Calculations on SrMg4Ga (No. 63) with DFT-r2SCAN yield a mean atomic volume of 26 Å³/atom.
Calculations on Mn3NiRh2As3 (No. 38) with DFT-r2SCAN yield a mean atomic volume of 15 Å³/atom.
Calculations on K3TlCr2O8 (No. 164) with DFT-r2SCAN yield a mean atomic volume of 18 Å³/atom.
Calculations on PbS (No. 194) with r²SCAN+rVV10 yield a mean atomic volume of 27 Å³/atom. Experiment gives PbS (Fm-3m) a volume of 25.91 Å³/atom (150 K, diffraction).
Calculations on C10H15ClN4O2S (No. 2) with r²SCAN+rVV10 yield a mean atomic volume of 10 Å³/atom.
Calculations on Ca2NiRhGe2 (No. 115) with DFT-r2SCAN yield a mean atomic volume of 20 Å³/atom.
Calculations on La2CuFeO6 (No. 14) with r²SCAN+U yield a mean atomic volume of 12 Å³/atom.
Calculations on AgPt2Se4 (No. 227) with DFT-r2SCAN yield a mean atomic volume of 22 Å³/atom.
Calculations on La3NBr6 (Pbca) with r²SCAN+rVV10 yield a mean atomic volume of 28 Å³/atom.
Calculations on Tb2MgGe2 (No. 127) with DFT-r2SCAN yield a mean atomic volume of 22 Å³/atom.
Calculations on Ta3SiN (No. 63) with DFT-r2SCAN yield a mean atomic volume of 14 Å³/atom.
Calculations on NiScO(BO3) (Pmc21) with r²SCAN+U yield a mean atomic volume of 10 Å³/atom.
Calculations on C9H7FO (No. 2) with r²SCAN+rVV10 yield a mean atomic volume of 9 Å³/atom.
With DFT-r2SCAN, we obtain for FePd5S (P4/mmm) a mean atomic volume of 15 Å³/atom.
With DFT-r2SCAN, we obtain for PbCeN (No. 129) a mean atomic volume of 23 Å³/atom.
Calculations on Ca3Ni2Ga9 (No. 71) with DFT-r2SCAN yield a mean atomic volume of 18 Å³/atom.
Calculations on MnPt4Cu4 (No. 139) with DFT-r2SCAN yield a mean atomic volume of 14 Å³/atom.
Calculations on Hf4C2AsS (No. 187) with DFT-r2SCAN yield a mean atomic volume of 15 Å³/atom.
With DFT-r2SCAN, we obtain for PbHg2O2(SO4) (P-1) a mean atomic volume of 16 Å³/atom.
With DFT-r2SCAN, we obtain for Mn6Rh5Pt (Immm) a mean atomic volume of 14 Å³/atom.
Calculations on CsLaMgTe3 (No. 63) with r²SCAN+rVV10 yield a mean atomic volume of 40 Å³/atom.
Calculations on Ni2Pd9Ag (No. 123) with DFT-r2SCAN yield a mean atomic volume of 15 Å³/atom.
With r²SCAN+rVV10, we obtain for Ba2CuGa (No. 160) a mean atomic volume of 38 Å³/atom.
With DFT-r2SCAN, we obtain for Li4Tb3BiSe8 (R-3m) a mean atomic volume of 24 Å³/atom.